1. beta-gallium selenide [#194]: B3LYP theoretical E_gap 2.18 eV [measured: band gap = 2.01 eV (295 K, photoluminescence peak)]
2. Br4Cl2LuY [#5], +1.5% (001) biaxial strain: r2SCANh theoretical E_gap 5.44 eV
3. CuNi2Pb [#59]: mBEEF theoretical E_gap 0.00 eV
4. ordered Sn0.8Ge0.2Te [#79], +2% (001) biaxial strain: HSE06 theoretical E_gap 0.82 eV
5. CoNiZnZr [#22], biaxially strained by +3% in the (110) plane, cell otherwise fixed: r²SCAN theoretical E_gap 0.00 eV
6. HfZrTa4Mo2C6 [Pm], +0.75% biaxial strain in the (010) plane: HSE06 theoretical E_gap 0.00 eV
7. CeGa [#221]: PBEsol+D3(BJ) theoretical E_gap 0.00 eV
8. ordered MnClBr0.5I0.5 [#160], +1% axial strain along [0001] at fixed cross-section: GW (G0W0 from r2SCAN) theoretical E_gap 3.93 eV
9. Br3Cd3Sb [#221], -2.4% (111) biaxial strain: GGA-PBEsol theoretical E_gap 0.00 eV
10. Ga3Al4P6As [R3m], +1.2% biaxial strain in the (0001) plane: HSE06 theoretical E_gap 1.94 eV
11. Cu2Se4Si [#121], +1.6% (110) biaxial strain: HSE06 theoretical E_gap 0.00 eV
12. HfSe4Sn [#112]: r²SCAN theoretical E_gap 0.15 eV
13. Al2MgP2 [#194], lattice fixed to that of MgIn2P2: HSE06 theoretical E_gap 0.21 eV
14. GaRu2Sc3 [#123], -1% (001) biaxial strain: r²SCAN theoretical E_gap 0.00 eV
15. AgAu2In2Pd [#160]: PBEsol+DMFT theoretical E_gap 0.00 eV
16. Mn2Sn2Tm [#139], lattice fixed to that of TmMn2Ge2: GGA-PBEsol theoretical E_gap 0.00 eV
17. ordered CdSe0.25Te0.75 [#156], lattice fixed to that of Cd4STe3: HSE12 theoretical E_gap 1.55 eV
18. TiIr [P4/mmm], -1.6% uniaxial strain along [001]: HSE06 theoretical E_gap 0.00 eV [measured: unstrained TiIr (phase not stated): band gap = 0 eV (a metal, no gap)]
19. HfZr5N6 [P-62m], on the lattice of HfZr5O6: HISS+SOC theoretical E_gap 0.00 eV
20. CO2-III [Cmce]: DD-RSH-CAM theoretical E_gap 12.43 eV
21. Cu2HgGeSeTe3 [Cm]: GGA-PBEsol theoretical E_gap 0.00 eV
22. AsNb9O25 [#85], ε_[110] = +3%, uniaxial: HSEsol theoretical E_gap 3.66 eV
23. Bi5Hg2In [#8]: HSE06 theoretical E_gap 0.00 eV
24. SrFeAlSe4 [P4/nbm], at 3 GPa: GGA-PBEsol theoretical E_gap 0.00 eV
25. Ag2Br6Ti [#148]: HSE12 theoretical E_gap 2.42 eV
26. FO2RbSe [#11]: HSE03 theoretical E_gap 4.91 eV
27. hexagonal terbium(III) oxide, +1% (0001) biaxial strain: PBEsol+SOC theoretical E_gap 0.00 eV [measured: unstrained Tb2O3 (Ia-3): band gap = 3.8 eV]
28. CsHgSe3Y [#63], ε_[010] = +1.5%, uniaxial: GGA-PBEsol theoretical E_gap 1.33 eV [measured: unstrained CsHgSe3Y (Cmcm): band gap = 2.54 eV (single crystal, (001) face, single-crystal optical absorption)]
29. Pt5Li4 [I4/mmm]: GGA-PBEsol theoretical E_gap 0.00 eV
30. CoGaRuV [#216]: r2SCAN+rVV10 theoretical E_gap 0.00 eV
31. MnS6F2 [C2/m], spins alternating (110) planes: BEEF-vdW theoretical E_gap 1.33 eV
32. Fe4Pd4Pt5 [I4/m]: BEEF-vdW theoretical E_gap 0.00 eV